Calculated properties

When Hf substituting for In (site 2 of 3) in In3Al5P6As2 [Pm] (1 in 6) is calculated with GAM, the calculated maximum gap around the Fermi energy is 1.534 eV and the calculated energy separation between the highest filled and lowest empty states is 0.000 eV.
We ran DFT (LDA) on substitutional Mg on the Al site in cadmium aluminum telluride (CdAl2Te4) [#111] (1 out of 8) and found that its calculated maximum gap around the Fermi energy is 1.373 eV and its calculated energy separation between the highest filled and lowest empty states is 0.000 eV.
When Rb3SbF6 [R3] is calculated with hybrid DFT (HSE06), the calculated maximum gap around the Fermi energy is 5.716 eV and the calculated energy separation between the highest filled and lowest empty states is 5.716 eV.
When chalcopyrite AgAlSe2 [I-42d] is calculated with hybrid DFT (HSE06), the calculated maximum gap around the Fermi energy is 2.316 eV and the calculated energy separation between the highest filled and lowest empty states is 2.316 eV. Experiment gives it a band gap of 2.55 eV.
We ran DD-r²SCANH on substitutional P on the N site (7-fold site) in Li4N6Si2Sr3 [#12] (1 out of 18) and found that its calculated maximum gap around the Fermi energy is 3.847 eV and its calculated energy separation between the highest filled and lowest empty states is 3.847 eV.
When Li substituting for Al in AgAlTe2 [I-42d] (1 in 8) is calculated with hybrid DFT (HSE06), the calculated maximum gap around the Fermi energy is 2.066 eV and the calculated energy separation between the highest filled and lowest empty states is 0.000 eV. In experiments on undoped AgAlTe2 (chalcopyrite, I-42d), the band gap is 2.27 eV (300 K).
We ran AM05 on Ga substituting for Si (site 1 of 2) in SnSi3C2Ge2 [C2] (1 in 18) and found that its calculated maximum gap around the Fermi energy is 0.246 eV and its calculated energy separation between the highest filled and lowest empty states is 0.000 eV.
We ran hybrid DFT (HSE06) on a neutral Te vacancy (8-fold site) in K6MnTe4 [P63mc] (44-atom cell) and found that its calculated maximum gap around the Fermi energy is 1.450 eV, its calculated energy separation between the highest filled and lowest empty states is 0.583 eV, its total spin moment per cell is 20 μB and its highest spin magnetic moment among all atomic sites is 4.616 μB.
We ran B3PW91 on Ni substituting for Ge in β-Ge3N4 [P63/m] (8.33% Ni) (remark: doubtful: the moment doesn't fit the electron count, so bands are partly filled on this k-mesh) and found that its calculated maximum gap around the Fermi energy is 1.063 eV, its calculated energy separation between the highest filled and lowest empty states is 0.000 eV, its total spin moment per cell is 3 μB and its highest spin magnetic moment among all atomic sites is 1.814 μB.
We ran DFT (r2SCAN) on substitutional N on the O site in barium lanthanum tantalum oxide (Ba2LaTaO6) [#148] (1 out of 18) (remark: doubtful) and found that its calculated maximum gap around the Fermi energy is 1.881 eV.
When substitutional Se on the O site (3-fold site) in strontium indium tantalum oxide (Sr2InTaO6) [#12] (1 out of 24) is calculated with evGW0@r²SCAN, the calculated maximum gap around the Fermi energy is 5.207 eV and the calculated energy separation between the highest filled and lowest empty states is 5.207 eV. Measurements on undoped Sr2InTaO6 (P21/c) find a band gap of 3.84 eV (powder, diffuse reflectance).
When the neutral Cu vacancy in BaCu2GeS4 [#152] (24-atom host supercell) is calculated with DD-RSH-CAM (remark: doubtful: the run may have ended in a false, metastable or unconverged electronic or spin state), the calculated maximum gap around the Fermi energy is 2.531 eV, the total spin moment per cell is 0.000 μB and the highest spin magnetic moment among all atomic sites is 0.000 μB. When undoped BaCu2GeS4 (P3121) is measured, the band gap is 2.47 eV (powder).
We ran hybrid DFT (HSE06) on substitutional Cd on the Cu site in copper manganese zirconium sulfide (Cu2MnZrS4) [#42] (1 out of 8) and found that its calculated maximum gap around the Fermi energy is 1.271 eV, its calculated energy separation between the highest filled and lowest empty states is 0.806 eV, its total spin moment per cell is 1 μB and its highest spin magnetic moment among all atomic sites is 4.450 μB.
When Mg substituting for Ga (site 4 of 4) in Ga4Al2PSb5 [P3m1] (1 in 12) is calculated with hybrid DFT (HSE06), the calculated maximum gap around the Fermi energy is 0.444 eV and the calculated energy separation between the highest filled and lowest empty states is 0.000 eV.
When substitutional As on the Bi site in barium bismuth tantalum oxide (Ba2BiTaO6) [#12] (1 out of 4) is calculated with DFT (PBEsol), the calculated maximum gap around the Fermi energy is 2.764 eV and the calculated energy separation between the highest filled and lowest empty states is 2.764 eV. Experiment gives Ba2BiTaO6 (R-3) a band gap of 3.2 eV (film, 40 nm, optical absorption).
When substitutional Ge on the C site in rhombohedral β-CCuNS (1 out of 13) is calculated with hybrid DFT (HSE06), the calculated maximum gap around the Fermi energy is 1.683 eV and the calculated energy separation between the highest filled and lowest empty states is 1.430 eV. In experiments on undoped CCuNS (beta, hexagonal (rhombohedral), R3m), the band gap is 3.6 eV (powder, UV-visible absorption).
We ran HISS on Al5AsP3Sb [#160] and found that its calculated maximum gap around the Fermi energy is 0.935 eV and its calculated energy separation between the highest filled and lowest empty states is 0.935 eV.
When a neutral Fr-on-Tl antisite defect in francium thallium fluoride (Fr4TlF5) [#79] (40-atom host supercell) is calculated with hybrid DFT (HSE06), the calculated maximum gap around the Fermi energy is 5.752 eV and the calculated energy separation between the highest filled and lowest empty states is 5.752 eV.
We ran hybrid DFT (HSE06) on a neutral Ga-on-Li antisite (site 2 of 2) in Li2InGaTe4 [I-4] (40-atom cell) (remark: doubtful) and found that its calculated maximum gap around the Fermi energy is 1.228 eV.
We ran hybrid DFT (HSE06) on the neutral Mg vacancy (site 2 of 3) in magnesium cadmium zinc sulfide (Mg3CdZn2S6) [#8] (36-atom host supercell) and found that its calculated maximum gap around the Fermi energy is 2.686 eV, its calculated energy separation between the highest filled and lowest empty states is 0.067 eV, its total spin moment per cell is 2 μB and its highest spin magnetic moment among all atomic sites is 0.363 μB.
When the neutral P vacancy (site 2 of 2) in Cd2P2O7 (cadmium pyrophosphate) [#2] (44-atom host supercell) is calculated with DD-RSH-CAM, the calculated maximum gap around the Fermi energy is 6.299 eV, the calculated energy separation between the highest filled and lowest empty states is 6.299 eV, the total spin moment per cell is 3 μB and the highest spin magnetic moment among all atomic sites is 0.918 μB.
When substitutional Ge on the Ga site (site 2 of 2) in AlB2Ga2P5 [#8] (1 out of 10) is calculated with DFT (r2SCAN), the calculated maximum gap around the Fermi energy is 0.974 eV and the calculated energy separation between the highest filled and lowest empty states is 0.000 eV.
When a neutral S interstitial in barium bismuth sulfide (Ba4Bi2S) [#12] (28-atom host supercell) is calculated with hybrid DFT (HSE06), the calculated maximum gap around the Fermi energy is 0.770 eV and the calculated energy separation between the highest filled and lowest empty states is 0.770 eV.
We ran hybrid DFT (HSE06) on substitutional Al on the O site in tetragonal barium peroxide [#139] (1 out of 32) and found that its calculated maximum gap around the Fermi energy is 2.349 eV, its calculated energy separation between the highest filled and lowest empty states is 0.455 eV, its total spin moment per cell is 1 μB and its highest spin magnetic moment among all atomic sites is 0.109 μB.
We ran DFT (r2SCAN) on Ni substituting for Cu in CuWO3F2 [P21/m] (1 in 4) and found that its calculated maximum gap around the Fermi energy is 1.149 eV and its calculated energy separation between the highest filled and lowest empty states is 1.149 eV.
We ran HSE06+D3(BJ) on AtNTh [#129] and found that its calculated maximum gap around the Fermi energy is 3.554 eV and its calculated energy separation between the highest filled and lowest empty states is 3.554 eV.
We ran DFT (r2SCAN) on substitutional P on the Se site in NaHSe (sodium hydrogen selenide) [#40] (1 out of 16) (remark: doubtful) and found that its calculated maximum gap around the Fermi energy is 1.434 eV.
When CoAl2TeO8 [Cmmm] is calculated with hybrid DFT (HSE06), the calculated maximum gap around the Fermi energy is 1.984 eV, the calculated energy separation between the highest filled and lowest empty states is 1.984 eV and the highest spin magnetic moment among all atomic sites is 0.821 μB.
When substitutional Co on the Nb site in Nb2O5 (niobia) [#12] (dopant: Co, 12.5%) is calculated with SCAN0 (remark: doubtful), the calculated maximum gap around the Fermi energy is 2.655 eV. Measurements on undoped Nb2O5 (amorphous) find a band gap of 3.4 eV.
We ran DFT (LDA) on CCdFKO3 [#188] and found that its calculated maximum gap around the Fermi energy is 2.908 eV and its calculated energy separation between the highest filled and lowest empty states is 2.908 eV. In the lab, CCdFKO3 (P-6m2) shows an optical gap of 5.46 eV (powder, UV-vis diffuse reflectance).
When the neutral O vacancy (next to 1 Ge and 2 Si) in ordered Si0.5Ge0.5O2 [#65] (24-atom host supercell) is calculated with HSEsol, the calculated maximum gap around the Fermi energy is 4.506 eV and the calculated energy separation between the highest filled and lowest empty states is 4.506 eV.
We ran DD-r²SCANH on Au substituting for Mg in MgZn3Si2O8 [Imm2] (1 in 4) and found that its calculated maximum gap around the Fermi energy is 2.723 eV, its calculated energy separation between the highest filled and lowest empty states is 2.517 eV, its total spin moment per cell is 1 μB and its highest spin magnetic moment among all atomic sites is 0.459 μB.